| compound | symmetry | method | result | experiment |
|---|---|---|---|---|
| Rb2BaCr2O8 | R-3m | r2SCAN meta-GGA | band gap pressure coefficient 1.6 meV/GPa; calculated ∂Eg/∂(ln V) -0.06 eV; calculated volume deformation potential of the minimum direct band gap -0.28 eV; K 40.5 GPa | - |
| Sr6Nb2O11 | P1 | r2SCAN meta-GGA | band gap pressure coefficient 15.3 meV/GPa; calculated ∂Eg/∂(ln V) -1.51 eV; calculated volume deformation potential of the minimum direct band gap -1.53 eV; K 98.3 GPa | - |
| YMnO4 | I4_1/amd | r²SCAN+U | band gap pressure coefficient 3.9 meV/GPa; calculated ∂Eg/∂(ln V) -0.52 eV; calculated volume deformation potential of the minimum direct band gap -1.00 eV; slope of ln(magnetic moment) vs. ln(volume) 0.24; K 132 GPa | - |
| Ca2MgMoN4 | Pmn2_1 | r2SCAN meta-GGA | band gap pressure coefficient 16.3 meV/GPa; calculated ∂Eg/∂(ln V) -1.54 eV; calculated volume deformation potential of the minimum direct band gap -1.51 eV; K 94.4 GPa | - |
| Ag2ZnF6 | P21/c | r2SCAN meta-GGA | band gap pressure coefficient -15.0 meV/GPa; calculated ∂Eg/∂(ln V) 0.62 eV; calculated volume deformation potential of the minimum direct band gap 0.86 eV; slope of ln(magnetic moment) vs. ln(volume) 0.31; K 41.5 GPa | - |
| 6H-perovskite Ba3BiIr2O9 | - | r2SCAN meta-GGA | band gap pressure coefficient 1.1 meV/GPa; calculated ∂Eg/∂(ln V) -0.13 eV; calculated volume deformation potential of the minimum direct band gap -0.21 eV; slope of ln(magnetic moment) vs. ln(volume) 0.32; K 122 GPa | - |
| FeGeMoO6 | P42nm | r²SCAN+U | band gap pressure coefficient 3.5 meV/GPa; calculated ∂Eg/∂(ln V) -0.83 eV; calculated volume deformation potential of the minimum direct band gap -0.83 eV; slope of ln(magnetic moment) vs. ln(volume) 0.19; K 239 GPa | - |
| Cs2LiInCl6 | R-3m | r²SCAN+rVV10 | band gap pressure coefficient 71.4 meV/GPa; calculated ∂Eg/∂(ln V) -1.67 eV; calculated volume deformation potential of the minimum direct band gap -1.67 eV; K 23.4 GPa | - |
| C13H21ClO4 | P-1 | r²SCAN+rVV10 | band gap pressure coefficient -51.2 meV/GPa; calculated ∂Eg/∂(ln V) 0.56 eV; calculated volume deformation potential of the minimum direct band gap 0.56 eV; K 11.0 GPa | - |
| NiSeO2 | P1 | r²SCAN+U | band gap pressure coefficient -51.1 meV/GPa; calculated ∂Eg/∂(ln V) 1.95 eV; calculated volume deformation potential of the minimum direct band gap 1.39 eV; slope of ln(magnetic moment) vs. ln(volume) 0.08; K 38.2 GPa | - |
| BaInMoF6 | P-3 | r²SCAN+U | band gap pressure coefficient -179 meV/GPa; calculated ∂Eg/∂(ln V) 3.47 eV; calculated volume deformation potential of the minimum direct band gap 5.88 eV; slope of ln(magnetic moment) vs. ln(volume) 0.00; K 19.4 GPa | - |
| SrNi2V2O8 | R-3 | r²SCAN+U | band gap pressure coefficient -6.3 meV/GPa; calculated ∂Eg/∂(ln V) 0.49 eV; calculated volume deformation potential of the minimum direct band gap 0.48 eV; slope of ln(magnetic moment) vs. ln(volume) 0.05; K 76.9 GPa | - |
| WMo3Se8 | P-6m2 | r²SCAN+rVV10 | band gap pressure coefficient -86.6 meV/GPa; calculated ∂Eg/∂(ln V) 3.37 eV; calculated volume deformation potential of the minimum direct band gap -1.23 eV; K 39.0 GPa | - |
| InGaAl2O6 | C2/c | r2SCAN meta-GGA | band gap pressure coefficient 49.2 meV/GPa; calculated ∂Eg/∂(ln V) -6.13 eV; calculated volume deformation potential of the minimum direct band gap -6.13 eV; K 125 GPa | - |
| potassium tritelluride | Pnma | r²SCAN+rVV10 | band gap pressure coefficient 35.7 meV/GPa; calculated ∂Eg/∂(ln V) -0.63 eV; calculated volume deformation potential of the minimum direct band gap -1.56 eV; K 17.5 GPa | - |
| K2Co(H2P2O7)2·2H2O | P-1 | r²SCAN+U | band gap pressure coefficient -12.9 meV/GPa; calculated ∂Eg/∂(ln V) 0.31 eV; calculated volume deformation potential of the minimum direct band gap 0.31 eV; slope of ln(magnetic moment) vs. ln(volume) -0.01; K 23.7 GPa | - |
| hexagonal molybdenum disilicide | - | r2SCAN meta-GGA | band gap pressure coefficient -1.9 meV/GPa; calculated ∂Eg/∂(ln V) 0.43 eV; calculated volume deformation potential of the minimum direct band gap -1.13 eV; K 221 GPa | MoSi2 (I4/mmm): bulk modulus 210 GPa |
| Cs3Cr2Br9 | P6_3/mmc | r²SCAN+U+rVV10 | band gap pressure coefficient -50.2 meV/GPa; calculated ∂Eg/∂(ln V) 0.77 eV; calculated volume deformation potential of the minimum direct band gap 0.72 eV; slope of ln(magnetic moment) vs. ln(volume) 0.07; K 15.3 GPa | - |
| SrNiN3 | C2/m | r2SCAN meta-GGA | band gap pressure coefficient -21.2 meV/GPa; calculated ∂Eg/∂(ln V) 0.90 eV; calculated volume deformation potential of the minimum direct band gap 1.24 eV; K 42.3 GPa | - |
| HgCd4Se5 | P3m1 | r²SCAN+rVV10 | band gap pressure coefficient 32.5 meV/GPa; calculated ∂Eg/∂(ln V) -1.75 eV; calculated volume deformation potential of the minimum direct band gap -1.75 eV; K 53.8 GPa | - |
| barium oxide | P6_3/mmc | r²SCAN+rVV10 | band gap pressure coefficient 3.1 meV/GPa; calculated ∂Eg/∂(ln V) -0.20 eV; calculated volume deformation potential of the minimum direct band gap -0.28 eV; K 63.0 GPa | BaO (Fm-3m): bulk modulus 72 GPa (powder) |
| CdZnSe2 | R3m | r²SCAN+rVV10 | band gap pressure coefficient 39.6 meV/GPa; calculated ∂Eg/∂(ln V) -2.33 eV; calculated volume deformation potential of the minimum direct band gap -2.33 eV; K 59.0 GPa | - |
| Zn3Al4Cr2O12 | C2/m | r²SCAN+U | band gap pressure coefficient 9.2 meV/GPa; calculated ∂Eg/∂(ln V) -1.92 eV; slope of ln(magnetic moment) vs. ln(volume) 0.15; K 207 GPa | - |
| AuSb2F12 | P-1 | r²SCAN+rVV10 | band gap pressure coefficient 4.6 meV/GPa; calculated ∂Eg/∂(ln V) -0.09 eV; calculated volume deformation potential of the minimum direct band gap -0.02 eV; slope of ln(magnetic moment) vs. ln(volume) -0.02; K 19.4 GPa | - |